DFT results

| formula | space group | system | expt. | functional | remark | result |
|---|---|---|---|---|---|---|
| Na4FeO3 | Cc | neutral Na vacancy (site 4 of 4), 32-atom cell, from the pure elements | - | DFT-HSE06 | doubtful: it includes the strain energy of another functional's geometry | E_f 2.10 eV |
| Pb2Sn6Se7S | Cm | - | - | DFT-HSE06 | - | computed band gap 0.88 eV |
| gamma-GeSe | P63mc | Sn substituting for Ge (site 1 of 2), 1 in 16 | GeSe (P63mc): optical gap = 0.5 eV (nanostructure, doped, 295 K, synchrotron FTIR absorbance) | DFT-HSE06 | - | computed widest DOS gap near the Fermi level E_F 0.321 eV; computed energy separation between the highest filled and lowest empty states 0.321 eV |
| Mg4CuZn | No. 97 | (100) surface plane, 6.5 Å film | - | HSE12s | doubtful: it includes the strain energy of another functional's geometry | surface energy per unit area 0.94 J m⁻² |
| Ti4WAl2C3 | No. 160 | neutral missing tungsten atom, 40-atom cell | - | r2SCAN+SOC | - | near-Fermi-level density of states (DOS, window half-width ≈ 0.4 eV) 0.336 states/eV per atom |
| V5Mo4Rh | P4/mmm | - | - | DFT-PBEsol | - | formation enthalpy -0.17 eV atom⁻¹ |
| Ti3TaAl2C2 | No. 156 | (11-20) surface plane, 7.6 Å film | - | SG4 | - | electron work function 3.25 eV |
| Au8Cu3 | No. 12 | neutral missing gold atom (site 4 of 4), 33-atom cell | - | DFT-HSE06 | - | near-Fermi-level density of states (DOS, window half-width ≈ 0.4 eV) 0.242 states/eV per atom |
| Mn2Fe3Al3 | Immm | (010) surface, 3.9 Å film | - | DFT-r2SCAN | - | magnetic moment per atom 1.23 μ_B/atom |
| BaMnGa3 | No. 123 | aluminum dopant on a gallium site, 1 in 18 | - | DFT-HSE06 | doubtful: it includes the strain energy of another functional's geometry | substitution energy 0.35 eV |
| Cr4N | No. 43 | (110) surface plane, 9.4 Å film | - | GAM | doubtful: it includes the strain energy of another functional's geometry | surface energy per unit area 3.07 J m⁻² |
| Rh3Ni | No. 221 | (111) surface plane, 10.7 Å film | - | DFT-r2SCAN | - | near-Fermi-level density of states (DOS, window half-width ≈ 0.2 eV) 0.961 states/eV per atom; spin polarisation near the Fermi level -38.87 %; maximum atom-resolved spin moment 1.024 μ_B |
| chalcopyrite ZnSiSb2 | - | (110) surface plane, 8.5 Å film | - | DFT-PBEsol | - | electron affinity (EA) 4.57 eV |
| Fe3In4 | No. 12 | - | - | DFT-PBEsol | - | formation enthalpy 0.11 eV atom⁻¹ |
| La5CuBi3 | P63/mcm | Pd substituting for Cu, 1 in 4 | - | DFT-HSE06 | - | substitution energy -1.54 eV |
| Ti4SnN2O | P-6m2 | (11-20) surface, 6.1 Å film | - | DFT-HSE06 | doubtful: it includes the strain energy of another functional's geometry | surface energy per unit area 1.85 J m⁻² |